DFT results

Calculations on Be2BrCl3 (C2) with hybrid DFT (HSE06) yield a net magnetization of 0.00 Bohr magnetons per atom.

Calculations on Li2MgSi (F-43m, cubic) with DFT (r2SCAN) yield a cell volume per atom of 16.1 Å3/atom.

Calculations on Na3RhH4 (Immm, orthorhombic) with DFT (r2SCAN) yield a density of 2.93 g/cm^3, an E_hull (compound itself excluded from the hull) of 26 meV atom⁻¹ and an energy of cohesion of 2.57 eV atom⁻¹.

With DFT (r2SCAN), we obtain for LaAuSn (F-43m, cubic) a high-frequency dielectric constant ε_∞ (r2SCAN) of 25.07.

With DFT (r2SCAN), we obtain for zircon-type YCrO4 a cell volume per atom of 13.2 Å3/atom. Measurements on it find a volume of 13.17 Å³/atom (diffraction).

With DFT (r2SCAN), we obtain for Li8MnO6 (R-3, rhombohedral) a density of 2.89 g/cm^3, an E_hull (compound itself excluded from the hull) of 31 meV atom⁻¹ and an energy of cohesion of 4.25 eV atom⁻¹.

Calculations on NaYbLuF6 (P3, trigonal) with hybrid DFT (HSE06) yield a calculated VBM–CBM gap of 2.71 eV.

Calculations on Y2NiIr6 (R-3m, rhombohedral) with DFT (r2SCAN) yield a formation enthalpy of -0.57 eV atom⁻¹.